ε-Cu3Sn (Cmcm) | AM05 | ΔHf 0.0 eV per atom [expt.: Cu3Sn (phase not stated): formation enthalpy -8 kcal/mol]
LaIr3 (R-3m) | AM05 | V/N 18 A^3/atom
Ba4Ru3O10 (#64) | BEEF-vdW | orientation-averaged shear modulus G 41.4 GPa | isotropic modulus of elasticity E 108 GPa | isotropic Poisson's ratio 0.306 | second-order elastic constant C11 159 GPa | second-order elastic constant C12 67.7 GPa | second-order elastic constant C13 55.4 GPa
L21 Co2TiGa | rVV10 | V/N 13 A^3/atom [expt.: volume 12.47 Å³/atom (diffraction)]